formula & space group & system & method & remark & result & expt. \\
\hline
MnCo$_{2}$Sn & #123 & - & WC & doubtful: it includes the strain energy of another functional's geometry & formation energy per atom 0.0 eV per atom & MnCo2Sn (Fm-3m): formation enthalpy -62.5 kJ/mol (give or take 0.029, at 298 K, by direct synthesis calorimetry) \\
Zr2Ag2In3Sn & Fmmm & - & DFT-r2SCAN & - & calculated VBM–CBM gap 0.0 eV & - \\
HfTiNi$_{2}$ & - & (11-20)-oriented film, ~8 Å thick, indexed on the ordered crystal's axes & optPBE-vdW & - & mean density of states in a window of roughly ±0.2 eV centred on E$_{F}$ 1.004 states/eV per atom & - \\
Mg$_{14}$InGa & #123 & substitutional Al impurity at the Ga site (AlGa), substitution level 1/4 & DFT-PBEsol & - & substitutional energy 0.3 eV & - \\
Ti$_{4}$Ru$_{2}$NiAl$_{9}$ & #99 & - & DFT-r2SCAN & - & unit-cell edge length a 3.899 angstrom; unit cell dimension c 15.52 angstrom & - \\
(100) V$_{4}$W$_{5}$ surface & #139 & film thickness 9.2 Å & DFT-r2SCAN & - & surface energy per unit area 3.4 J/m² & - \\
Cd$_{2}$Zn$_{5}$S$_{6}$Se & #160 & neutral S monovacancy (VS) (site 5 of 6), relative to the pure elements, supercell of 42 atoms & PET-OMat-S+D3(BJ) (machine-learned potential) & - & defect formation energy 3.2 eV & - \\
LaP2 & Cc & Sr substituting for La (site 3 of 4), 1 in 8 & DFT-r2SCAN & - & substitutional energy 1.7 eV & - \\